Simulation summary

Crystal; Symmetry; Case; Functional; Result; experimental value
W4As3Te2Br3; Pm; -; PBE+D3(BJ); "lattice parameter a 5.925 Å; b lattice parameter 3.326 Å; unit-cell parameter c 13.26 Å; ρ_calc 9.249 g cm⁻³; mean nearest-neighbour (NN) spacing 2.602 Å; interaxial angle β in the conventional cell 91.61 deg"; -
Sn (elemental tin); P6_3/mmc; -; PBEsol; "lattice parameter a 4.620 Å; unit-cell parameter c 15.10 Å; ρ_calc 5.649 g cm⁻³; mean nearest-neighbour (NN) spacing 2.826 Å; minimum distance from Sn to its nearest neighbors 2.823 Å; maximum distance from Sn to its first-shell neighbors 2.846 Å"; Sn (body-centred tetragonal, I41/amd): density 7.28 g/cm³
W2MoSi6; C2/m; under biaxial strain of +1% in the (001) plane; PBEsol; "lattice parameter a 12.09 Å; b lattice parameter 4.575 Å; unit-cell parameter c 4.507 Å; ρ_calc 8.573 g cm⁻³; mean nearest-neighbour (NN) spacing 2.593 Å; minimum distance from W to its nearest neighbors 2.603 Å"; -
ZrTi2N3; I4/mmm; -; PBEsol; "lattice parameter a 3.078 Å; unit-cell parameter c 13.00 Å; ρ_calc 6.173 g cm⁻³; mean nearest-neighbour (NN) spacing 2.085 Å; minimum distance from Zr to its nearest neighbors 2.176 Å; maximum distance from Zr to its first-shell neighbors 2.213 Å"; -
Li2AgNbO4; P-6m2; -; PBEsol; "lattice parameter a 3.502 Å; unit-cell parameter c 9.589 Å; ρ_calc 4.542 g cm⁻³; mean nearest-neighbour (NN) spacing 1.991 Å"; -
Mn3Pt9B5; Amm2; -; PBE; "lattice parameter a 3.105 Å; b lattice parameter 15.68 Å; unit-cell parameter c 9.015 Å"; -
Ti3VSi8; Amm2; under biaxial strain of -1.6% in the (001) plane; r²SCAN; "lattice parameter a 6.999 Å; b lattice parameter 3.441 Å; unit-cell parameter c 13.51 Å; ρ_calc 4.281 g cm⁻³; mean nearest-neighbour (NN) spacing 2.445 Å; minimum distance from Ti to its nearest neighbors 2.520 Å"; -
MgCr6Al2GaAs3; P-6m2; under biaxial strain of +0.5% in the (0001) plane; PBE; "lattice parameter a 5.027 Å; unit-cell parameter c 8.463 Å; ρ_calc 6.138 g cm⁻³; mean nearest-neighbour (NN) spacing 2.559 Å; minimum distance from Mg to its nearest neighbors 2.825 Å; maximum distance from Mg to its first-shell neighbors 3.267 Å"; -
NbWS2Te2; P3m1; under uniaxial strain of +2.4% in the [1-100] direction; PBE+D3(BJ); "lattice parameter a 3.444 Å; unit-cell parameter c 12.80 Å; ρ_calc 7.635 g cm⁻³; mean nearest-neighbour (NN) spacing 2.543 Å; minimum distance from W to its nearest neighbors 2.438 Å; maximum distance from W to its first-shell neighbors 2.741 Å"; -
HfZr2NbSe8; R3m; at 4 GPa; PBEsol; "lattice parameter a 4.848 Å; unit-cell parameter c 34.76 Å; ρ_calc 7.646 g cm⁻³; mean nearest-neighbour (NN) spacing 2.627 Å; mean bond length between the Nb site and its 8 nearest neighbours 2.748 Å"; -
ZrReS2Te2; P-6m2; at 1.5 GPa; r2SCAN+D3(BJ); "lattice parameter a 3.373 Å; unit-cell parameter c 13.40 Å; ρ_calc 7.504 g cm⁻³; mean nearest-neighbour (NN) spacing 2.662 Å; minimum distance from S to its nearest neighbors 2.406 Å; maximum distance from S to its first-shell neighbors 2.406 Å"; -
CoPt2Ni2Si4; P3m1; under uniaxial strain of +1% in the [0001] direction; PBE; "lattice parameter a 3.933 Å; unit-cell parameter c 9.719 Å; ρ_calc 8.657 g cm⁻³; mean nearest-neighbour (NN) spacing 2.312 Å; minimum distance from Si to its nearest neighbors 2.213 Å; maximum distance from Si to its first-shell neighbors 2.673 Å"; -
AlBN2; P-6m2; -; PBE+D3(BJ); "lattice parameter a 2.868 Å; unit-cell parameter c 27.46 Å; ρ_calc 2.234 g cm⁻³; mean nearest-neighbour (NN) spacing 1.656 Å"; -
Fe2AsBr; P-6m2; ferromagnetic configuration; PBEsol; "lattice parameter a 3.617 Å; unit-cell parameter c 5.858 Å; ρ_calc 6.668 g cm⁻³; mean nearest-neighbour (NN) spacing 2.414 Å"; -
MgZn5O6; Cm; -1.5% biaxial strain in the (001) plane; PBE; "lattice parameter a 11.81 Å; b lattice parameter 3.245 Å; unit-cell parameter c 7.878 Å; ρ_calc 5.074 g cm⁻³; mean nearest-neighbour (NN) spacing 1.988 Å; minimum distance from O to its nearest neighbors 1.970 Å"; -
Mo2VReS8; P-6m2; under biaxial strain of +2% in the (0001) plane; PBE+D3(BJ); "lattice parameter a 3.214 Å; unit-cell parameter c 23.52 Å; ρ_calc 5.408 g cm⁻³; mean nearest-neighbour (NN) spacing 2.394 Å; minimum distance from S to its nearest neighbors 2.362 Å; maximum distance from S to its first-shell neighbors 2.418 Å"; -
LiInBr2I2; P2/m; under biaxial strain of +2% in the (100) plane; PBE+D3(BJ); "lattice parameter a 6.574 Å; b lattice parameter 4.168 Å; unit-cell parameter c 6.995 Å; ρ_calc 4.678 g cm⁻³; mean nearest-neighbour (NN) spacing 2.790 Å; minimum distance from I to its nearest neighbors 2.965 Å"; -
MoReS2Se2; P-6m2; -; PBE+D3(BJ); "lattice parameter a 3.153 Å; unit-cell parameter c 12.50 Å; ρ_calc 7.777 g cm⁻³; mean nearest-neighbour (NN) spacing 2.468 Å"; -
ordered Ga0.5Al1.5S3; R3; under biaxial strain of -0.8% in the (0001) plane; PBE; "lattice parameter a 6.058 Å; unit-cell parameter c 16.62 Å; ρ_calc 3.235 g cm⁻³; mean nearest-neighbour (NN) spacing 2.383 Å; minimum distance from S to its nearest neighbors 2.375 Å; maximum distance from S to its first-shell neighbors 2.571 Å"; -
Pb3SnSTe3; P4/mmm; +0.5% biaxial strain in the (001) plane; PBEsol; "lattice parameter a 4.464 Å; unit-cell parameter c 12.55 Å; ρ_calc 7.670 g cm⁻³; mean nearest-neighbour (NN) spacing 3.059 Å; minimum distance from Pb to its nearest neighbors 2.948 Å; maximum distance from Pb to its first-shell neighbors 3.327 Å"; -
NbW3S8; Imm2; under biaxial strain of -1% in the (010) plane; r2SCAN+D3(BJ); "lattice parameter a 3.178 Å; b lattice parameter 24.54 Å; unit-cell parameter c 5.511 Å; ρ_calc 6.960 g cm⁻³; mean nearest-neighbour (NN) spacing 2.405 Å; minimum distance from S to its nearest neighbors 2.395 Å"; -
GaAl2; I4/mmm; -; PBE; "lattice parameter a 2.948 Å; unit-cell parameter c 11.73 Å; ρ_calc 4.027 g cm⁻³; mean nearest-neighbour (NN) spacing 2.848 Å"; -
GdIr4Sn12; Im-3; -; PBE+U; lattice parameter a 9.484 Å; -
antipolar orthorhombic hafnium(IV) oxide; -; -; PBEsol; "lattice parameter a 5.133 Å; b lattice parameter 5.249 Å; unit-cell parameter c 10.06 Å; ρ_calc 10.31 g cm⁻³; mean nearest-neighbour (NN) spacing 2.081 Å; shortest interatomic distance involving Hf 2.038 Å"; "a = 5.06, b = 10.017, c = 5.228 Å (diffraction, on the paper's own axes); HfO2 (phase not stated): density 10.01 g/cm³"
W2Mo5; C2/m; under uniaxial strain of -1.5% in the [001] direction; PBEsol; "lattice parameter a 9.465 Å; b lattice parameter 4.455 Å; unit-cell parameter c 5.126 Å; ρ_calc 13.08 g cm⁻³; mean nearest-neighbour (NN) spacing 2.685 Å; minimum distance from Mo to its nearest neighbors 2.683 Å"; -
CuIn2PS2; I-4m2; at 4.5 GPa; PBEsol; "lattice parameter a 3.948 Å; unit-cell parameter c 16.24 Å; ρ_calc 5.094 g cm⁻³; mean nearest-neighbour (NN) spacing 2.363 Å; minimum distance from In to its nearest neighbors 2.463 Å; maximum distance from In to its first-shell neighbors 2.472 Å"; -
Pb4C3Ge; P-4m2; at 2 GPa; r²SCAN; "lattice parameter a 3.839 Å; unit-cell parameter c 11.53 Å; ρ_calc 9.162 g cm⁻³; mean nearest-neighbour (NN) spacing 2.358 Å; minimum distance from Ge to its nearest neighbors 2.687 Å; maximum distance from Ge to its first-shell neighbors 2.687 Å"; -
Ba3Zr2SnO9; P4/mmm; at 4 GPa; r²SCAN; "lattice parameter a 4.158 Å; unit-cell parameter c 12.41 Å; ρ_calc 6.633 g cm⁻³; mean nearest-neighbour (NN) spacing 2.237 Å"; -
TaMo2CN2; Cm; under biaxial strain of -0.8% in the (100) plane; PBEsol; "lattice parameter a 7.615 Å; b lattice parameter 2.875 Å; unit-cell parameter c 5.693 Å; ρ_calc 11.26 g cm⁻³; mean nearest-neighbour (NN) spacing 2.156 Å; minimum distance from C to its nearest neighbors 2.163 Å"; -
Ba2SrNi2O6; I4/mmm; -; PBE+U; "lattice parameter a 3.950 Å; unit-cell parameter c 21.08 Å"; -
Mg2CdIn2SiO8; Cm; +0.8% biaxial strain in the (001) plane; r²SCAN; "lattice parameter a 17.48 Å; b lattice parameter 3.316 Å; unit-cell parameter c 5.865 Å; ρ_calc 5.387 g cm⁻³; mean nearest-neighbour (NN) spacing 1.930 Å; minimum distance from Si to its nearest neighbors 1.653 Å"; -
In2Ga3As5; R3m; -0.75% biaxial strain in the (0001) plane; PBEsol; "lattice parameter a 4.092 Å; unit-cell parameter c 50.85 Å; ρ_calc 5.495 g cm⁻³; mean nearest-neighbour (NN) spacing 2.479 Å; minimum distance from In to its nearest neighbors 2.569 Å; maximum distance from In to its first-shell neighbors 2.629 Å"; -